First-principles data

compound & symmetry & system & functional & remark & result & measured \\
\hline
Fe3Co4Pt & Cmmm & +1.2% uniaxial strain along [001] & EAM (force field) & doubtful: it relaxed to a cell whose proportions differ from the given one's by over 8% & atomic volume 11.4 Å³ per atom & - \\
Pb$_{2}$TiSnO$_{6}$ & P4/mmm & - & HSE06 & - & computed band-gap energy 3.07 eV & - \\
Nb$_{3}$Ag & P2/m & - & r2SCAN & - & N(E) within ~0.2 eV of E$_{F}$ 0.751 states/eV per atom; average Fermi velocity 4.226 10⁵ m/s & - \\
Fe3PtNi8 & Pmmm & -3% biaxial strain in the (001) plane & PBEsol & - & N(E) within ~0.4 eV of E$_{F}$ 0.917 states/eV per atom; spin polarisation near the Fermi level -54.41 %; largest single-site spin moment (m$_{max}$) 2.833 Bohr magnetons; strain-induced change in total energy 20.18 meV/atom; mean in-plane stress σ$_{∥}$ (positive = tensile) -10.45 GPa & - \\
BaAl$_{2}$HfO$_{6}$ & R32 & - & PBEsol & - & formation energy per atom -2.96 eV/atom & - \\
NdIr3B2 & P6/mmm & -1.2% uniaxial strain along [11-20] & PBEsol & doubtful: the run may have ended in a false, metastable or unconverged electronic or spin state & magnetic moment 0.55 Bohr magnetons per atom & - \\
TaN & P-62m & - & PBEsol & - & atomic volume 11.2 Å³ per atom & volume = 11.34 Å³/atom (diffraction) \\
HfZrSi$_{2}$O$_{8}$ & C222 & - & HSE06 & - & computed direct band gap 5.269 eV & - \\